Calculated properties

With SevenNet-0 (machine-learned potential), we obtain for Mo4NiGaC2 (P-6m2) a formation energy of -0.12 eV/atom. With r²SCAN, we obtain for cubic SnGd (Pm-3m) a density of states within about 0.2 eV of the Fermi level of 1.054 states/eV per atom, a mean Fermi velocity of 4.535 10⁵ m/s, a spin polarisation near the Fermi level of 48.99 % and a largest spin moment on one atom of 6.982 μB. Calculations on rhombohedral InNa$_3$Cl$_6$ (R-3) with PET-OMAD-S+D3(BJ) (machine-learned potential) yield a formation energy of -1.64 eV/atom. With MS-PBEl, we obtain for Mn3Au11 (C2/m) a density of states within about 0.4 eV of the Fermi level of 0.287 states/eV per atom, a spin polarisation near the Fermi level of -4.14 % and a largest spin moment on one atom of 4.151 μB. As measured, C5H5Br3GaN (P21/c) has a volume of 16.45 Å³/atom (123 K, diffraction). With r2SCAN+D3(BJ), we obtain for C5H5Br3GaN (P21/c) a volume of 16.3 Å³/atom. With rev-vdW-DF2, we obtain for SnO (Pmn21) (+2.25% shear strain between [100] and [001]) a hole mass (harmonic mean over directions) of 0.885 m_e, an energy relative to the unstrained cell of 0.759 meV/atom and a shear stress of 0.526 GPa. With rev-vdW-DF2, we obtain for Sn2BiNbO6 (R3) a formation energy of -1.85 eV/atom. Calculations on a two-dimensional (2D) nanosheet of Sn$_2$TiSe$_6$ with BLYP yield an electron affinity of 5.45 eV. Calculations on monoclinic TaNb$_2$SiGe$_5$ (C2) (-2.4% biaxial strain in the (001) plane) with HSE03+SOC yield a density of states within about 0.2 eV of the Fermi level of 0.339 states/eV per atom. Calculations on monoclinic Pt$_3$PdSi$_4$ (Cm) with rMS-RPBEl (remark: doubtful: it includes the strain energy of another functional's geometry) yield a formation energy of -0.66 eV/atom. Calculations on tetragonal GaIn$_3$P$_4$ (I-42m) with GGA-PBEsol yield a bulk modulus of 71 GPa. In experiments on unstrained Cu2Al3 (P-3m1), a = 4.106, c = 5.094 Å (powder). Calculations on Cu2Al3 (P-3m1) (+2.4% uniaxial strain along [1-100]) with r²SCAN yield a lattice constant a of 4.161 Å, a lattice constant c of 4.981 Å, a density of 4.710 g/cm³, a mean distance to the nearest neighbour of 2.454 Å, a shortest distance from Al to its first shell of neighbours of 2.442 Å and a longest distance from Al to its first shell of neighbours of 3.039 Å. Calculations on LuAlSi2 (P-3m1) with WC (remark: doubtful: it includes the strain energy of another functional's geometry) yield a formation energy of -0.40 eV/atom. Experiment gives HgO (Pnma) a volume of 16.07 Å³/atom (diffraction). With r2SCAN+D4, we obtain for montroydite (HgO) (Pnma) a volume of 16.3 Å³/atom. Calculations on cotunnite HfO$_2$ (+1.5% biaxial strain in the (001) plane) with mTASK yield an electron effective mass of 0.95 m_e. With r²SCAN, we obtain for rhombohedral Ba$_2$KO$_6$I (R-3) (+0.8% uniaxial strain along [11-20]) (remark: doubtful: the cells may differ in a second way, such as a distortion that only some of them made, so their differences needn't come from the stated change) a calculated smallest direct gap of 3.892 eV. Calculations on orthorhombic CdMgTe$_2$ (Amm2) with SOGGA yield a median energy of the optical transitions of 4.409 eV. With HSE, we obtain for trigonal Re$_2$Mo$_2$S$_3$Te$_5$ (P3m1) (at 2 GPa) a calculated band gap of 0.00 eV. Calculations on cubic TlRh$_7$ (Fm-3m) with r2SCAN+SOC yield a density of states within about 0.2 eV of the Fermi level of 1.085 states/eV per atom. With GGA-PBEsol, we obtain for tetragonal In$_3$Sc$_4$N$_7$ (I4/mmm) (+1% biaxial strain in the (001) plane, other dimensions held) a calculated band gap of 0.43 eV. With rev-vdW-DF2, we obtain for cubic SnCoAu$_2$ (Fm-3m) (remark: not the ground state; doubtful) a magnetic moment of 0.39 μB/atom. With r2SCAN+D3(BJ), we obtain for triclinic C$_{14}$H$_4$S$_{12}$ (P-1) (+1% uniaxial strain along [010]) a calculated smallest direct gap of 1.228 eV. With r²SCAN, we obtain for Ba2LuWO6 (P4/mmm) (-2% uniaxial strain along [100]) a volume of 14.5 Å³/atom. With LDA, we obtain for tetragonal Au$_2$InSb (P4/mmm) a density of states within about 0.2 eV of the Fermi level of 0.379 states/eV per atom and a mean Fermi velocity of 10.97 10⁵ m/s.